{"formula": "PtIrTiMg", "sg": "I-4m2", "xc": "DFT-r2SCAN", "principal component of the electric field gradient at the magnesium site [×10²¹ V/m²]": -0.11, "Mg-site field-gradient asymmetry parameter": 0.00, "Mg quadrupolar coupling constant CQ (absolute value) [MHz]": 0.515, "Mg NQR frequency ν_NQR (highest line) [MHz]": 0.154, "principal component of the electric field gradient at the titanium site [×10²¹ V/m²]": -0.59, "Ti-site field-gradient asymmetry parameter": 0.00}
{"formula": "Ga2Ni3S2", "sg": "R-3m", "xc": "DFT-r2SCAN", "principal component of the electric field gradient at the nickel site [×10²¹ V/m²]": 2.87, "Ni-site field-gradient asymmetry parameter": 0.08, "Ni quadrupolar coupling constant CQ (absolute value) [MHz]": 11.2, "Ni NQR frequency ν_NQR (highest line) [MHz]": 5.62, "principal component of the electric field gradient at the sulfur site [×10²¹ V/m²]": -2.24, "S-site field-gradient asymmetry parameter": 0.00}
{"formula": "Al11InMg17", "sg": "Cm", "xc": "DFT-r2SCAN", "principal component of the electric field gradient at the indium site [×10²¹ V/m²]": -2.07, "In-site field-gradient asymmetry parameter": 0.68, "In quadrupolar coupling constant CQ (absolute value) [MHz]": 38.7, "In NQR frequency ν_NQR (highest line) [MHz]": 6.19}
{"formula": "Y8RhGa3", "sg": "P63mc", "xc": "DFT-r2SCAN", "principal component of the electric field gradient at the rhodium site [×10²¹ V/m²]": 5.18, "Rh-site field-gradient asymmetry parameter": 0.00, "principal component of the electric field gradient at the gallium site [×10²¹ V/m²]": 3.77, "Ga-site field-gradient asymmetry parameter": 0.57, "Ga quadrupolar coupling constant CQ (absolute value) [MHz]": 15.6, "Ga NQR frequency ν_NQR (highest line) [MHz]": 8.20}
{"formula": "CrSrSeO6", "sg": "C2", "xc": "DFT-r2SCAN", "principal component of the electric field gradient at the strontium site [×10²¹ V/m²]": -6.44, "Sr-site field-gradient asymmetry parameter": 0.21, "Sr quadrupolar coupling constant CQ (absolute value) [MHz]": 47.5, "Sr NQR frequency ν_NQR (highest line) [MHz]": 7.88, "principal component of the electric field gradient at the chromium site [×10²¹ V/m²]": -7.19, "Cr-site field-gradient asymmetry parameter": 0.06}
{"formula": "BiAu2K4As", "sg": "Amm2", "xc": "r²SCAN+rVV10", "principal component of the electric field gradient at the bismuth site [×10²¹ V/m²]": -35.9, "Bi-site field-gradient asymmetry parameter": 0.05, "Bi quadrupolar coupling constant CQ (absolute value) [MHz]": 366, "Bi NQR frequency ν_NQR (highest line) [MHz]": 61.0, "principal component of the electric field gradient at the arsenic site [×10²¹ V/m²]": -10.2, "As-site field-gradient asymmetry parameter": 0.23}
{"formula": "Ni3P2Se8", "sg": "P-3m1", "xc": "r²SCAN+rVV10", "principal component of the electric field gradient at the nickel site [×10²¹ V/m²]": -13.7, "Ni-site field-gradient asymmetry parameter": 0.08, "Ni quadrupolar coupling constant CQ (absolute value) [MHz]": 53.7, "Ni NQR frequency ν_NQR (highest line) [MHz]": 26.9, "principal component of the electric field gradient at the phosphorus site [×10²¹ V/m²]": -2.88, "P-site field-gradient asymmetry parameter": 0.00}
{"formula": "hcp Tc", "sg": "P63/mmc", "xc": "DFT-r2SCAN", "principal component of the electric field gradient at the technetium site [×10²¹ V/m²]": -1.79, "Tc-site field-gradient asymmetry parameter": 0.00, "Tc quadrupolar coupling constant CQ (absolute value) [MHz]": 5.57, "Tc NQR frequency ν_NQR (highest line) [MHz]": 0.928, "observed": "quadrupole coupling = 5.716 MHz (for Tc, for ⁹⁹Tc, at 293 K, by nuclear magnetic resonance, on a polycrystal)"}
{"formula": "Sr2Au4Ga3Bi", "sg": "P-4m2", "xc": "DFT-r2SCAN", "principal component of the electric field gradient at the strontium site [×10²¹ V/m²]": 1.82, "Sr-site field-gradient asymmetry parameter": 0.71, "Sr quadrupolar coupling constant CQ (absolute value) [MHz]": 13.4, "Sr NQR frequency ν_NQR (highest line) [MHz]": 2.15, "principal component of the electric field gradient at the bismuth site [×10²¹ V/m²]": -25.0, "Bi-site field-gradient asymmetry parameter": 0.00}
{"formula": "C30H28N2O14Zn3", "sg": "P-1", "xc": "r²SCAN+rVV10", "principal component of the electric field gradient at the nitrogen site [×10²¹ V/m²]": -4.39, "N-site field-gradient asymmetry parameter": 0.16, "N quadrupolar coupling constant CQ (absolute value) [MHz]": 2.17, "N NQR frequency ν_NQR (highest line) [MHz]": 1.71}
{"formula": "IrGaLi4O6", "sg": "C2", "xc": "DFT-r2SCAN", "principal component of the electric field gradient at the gallium site [×10²¹ V/m²]": -2.04, "Ga-site field-gradient asymmetry parameter": 0.49, "Ga quadrupolar coupling constant CQ (absolute value) [MHz]": 8.45, "Ga NQR frequency ν_NQR (highest line) [MHz]": 4.39}
{"formula": "K3Sr(CO3)(PO4)", "sg": "P21/m", "xc": "DFT-r2SCAN", "principal component of the electric field gradient at the strontium site [×10²¹ V/m²]": 6.13, "Sr-site field-gradient asymmetry parameter": 0.40, "Sr quadrupolar coupling constant CQ (absolute value) [MHz]": 45.2, "Sr NQR frequency ν_NQR (highest line) [MHz]": 7.44, "principal component of the electric field gradient at the carbon site [×10²¹ V/m²]": 3.10, "C-site field-gradient asymmetry parameter": 0.04}
{"formula": "AuIr2Zr2", "sg": "P4/mbm", "xc": "DFT-r2SCAN", "principal component of the electric field gradient at the zirconium site [×10²¹ V/m²]": 7.78, "Zr-site field-gradient asymmetry parameter": 0.47, "Zr quadrupolar coupling constant CQ (absolute value) [MHz]": 33.1, "Zr NQR frequency ν_NQR (highest line) [MHz]": 9.56}
{"formula": "AlVRh2", "sg": "P4/mmm", "xc": "DFT-r2SCAN", "principal component of the electric field gradient at the rhodium site [×10²¹ V/m²]": 3.60, "Rh-site field-gradient asymmetry parameter": 0.06, "principal component of the electric field gradient at the vanadium site [×10²¹ V/m²]": 0.77, "V-site field-gradient asymmetry parameter": 0.14, "V quadrupolar coupling constant CQ (absolute value) [MHz]": 0.967, "V NQR frequency ν_NQR (highest line) [MHz]": 0.207}
{"formula": "K2SnSeS", "sg": "P21/m", "xc": "r²SCAN+rVV10", "principal component of the electric field gradient at the tin site [×10²¹ V/m²]": -19.2, "Sn-site field-gradient asymmetry parameter": 0.39, "principal component of the electric field gradient at the selenium site [×10²¹ V/m²]": -24.5, "Se-site field-gradient asymmetry parameter": 0.62, "principal component of the electric field gradient at the sulfur site [×10²¹ V/m²]": 10.3, "S-site field-gradient asymmetry parameter": 0.20}
{"formula": "ordered Zn7Ga0.5Al0.5", "sg": "P4/mmm", "xc": "DFT-r2SCAN", "principal component of the electric field gradient at the aluminum site [×10²¹ V/m²]": 0.28, "Al-site field-gradient asymmetry parameter": 0.00, "Al quadrupolar coupling constant CQ (absolute value) [MHz]": 0.986, "Al NQR frequency ν_NQR (highest line) [MHz]": 0.296}
{"formula": "RhLaSb", "sg": "Pnma", "xc": "DFT-r2SCAN", "principal component of the electric field gradient at the lanthanum site [×10²¹ V/m²]": 3.02, "La-site field-gradient asymmetry parameter": 0.03, "La quadrupolar coupling constant CQ (absolute value) [MHz]": 15.0, "La NQR frequency ν_NQR (highest line) [MHz]": 3.22, "principal component of the electric field gradient at the rhodium site [×10²¹ V/m²]": 4.46, "Rh-site field-gradient asymmetry parameter": 0.71}
{"formula": "BaKAsS3", "sg": "P21/c", "xc": "r²SCAN+rVV10", "principal component of the electric field gradient at the potassium site [×10²¹ V/m²]": 1.77, "K-site field-gradient asymmetry parameter": 0.56, "K quadrupolar coupling constant CQ (absolute value) [MHz]": 2.58, "K NQR frequency ν_NQR (highest line) [MHz]": 1.35, "principal component of the electric field gradient at the barium site [×10²¹ V/m²]": -3.65, "Ba-site field-gradient asymmetry parameter": 0.61}
{"formula": "Pd4NiFe", "sg": "C2/m", "xc": "DFT-r2SCAN", "principal component of the electric field gradient at the iron site [×10²¹ V/m²]": 3.96, "Fe-site field-gradient asymmetry parameter": 0.14, "principal component of the electric field gradient at the nickel site [×10²¹ V/m²]": -3.07, "Ni-site field-gradient asymmetry parameter": 0.59, "Ni quadrupolar coupling constant CQ (absolute value) [MHz]": 12.0, "Ni NQR frequency ν_NQR (highest line) [MHz]": 6.34}
{"formula": "Y6BiAs2S3", "sg": "C2/m", "xc": "DFT-r2SCAN", "principal component of the electric field gradient at the bismuth site [×10²¹ V/m²]": -3.97, "Bi-site field-gradient asymmetry parameter": 0.45, "Bi quadrupolar coupling constant CQ (absolute value) [MHz]": 40.5, "Bi NQR frequency ν_NQR (highest line) [MHz]": 6.64, "principal component of the electric field gradient at the arsenic site [×10²¹ V/m²]": 2.02, "As-site field-gradient asymmetry parameter": 0.05}
{"formula": "Sn4CuIr3Sr2", "sg": "P-4m2", "xc": "DFT-r2SCAN", "principal component of the electric field gradient at the strontium site [×10²¹ V/m²]": 2.76, "Sr-site field-gradient asymmetry parameter": 0.63, "Sr quadrupolar coupling constant CQ (absolute value) [MHz]": 20.4, "Sr NQR frequency ν_NQR (highest line) [MHz]": 3.29, "principal component of the electric field gradient at the copper site [×10²¹ V/m²]": 2.94, "Cu-site field-gradient asymmetry parameter": 0.00}
{"formula": "ScCaKBr6", "sg": "P-31c", "xc": "r²SCAN+rVV10", "principal component of the electric field gradient at the potassium site [×10²¹ V/m²]": -0.136, "K-site field-gradient asymmetry parameter": 0.00, "K quadrupolar coupling constant CQ (absolute value) [MHz]": 0.198, "K NQR frequency ν_NQR (highest line) [MHz]": 0.099, "principal component of the electric field gradient at the calcium site [×10²¹ V/m²]": 0.50, "Ca-site field-gradient asymmetry parameter": 0.00}
{"formula": "CuPt5Pd4", "sg": "P4/mmm", "xc": "DFT-r2SCAN", "principal component of the electric field gradient at the copper site [×10²¹ V/m²]": -0.71, "Cu-site field-gradient asymmetry parameter": 0.00, "Cu quadrupolar coupling constant CQ (absolute value) [MHz]": 3.80, "Cu NQR frequency ν_NQR (highest line) [MHz]": 1.90}
{"formula": "CoFe3La2Si4", "sg": "P-4m2", "xc": "DFT-r2SCAN", "principal component of the electric field gradient at the lanthanum site [×10²¹ V/m²]": -7.59, "La-site field-gradient asymmetry parameter": 0.09, "La quadrupolar coupling constant CQ (absolute value) [MHz]": 37.8, "La NQR frequency ν_NQR (highest line) [MHz]": 8.10, "principal component of the electric field gradient at the cobalt site [×10²¹ V/m²]": 0.69, "Co-site field-gradient asymmetry parameter": 0.56}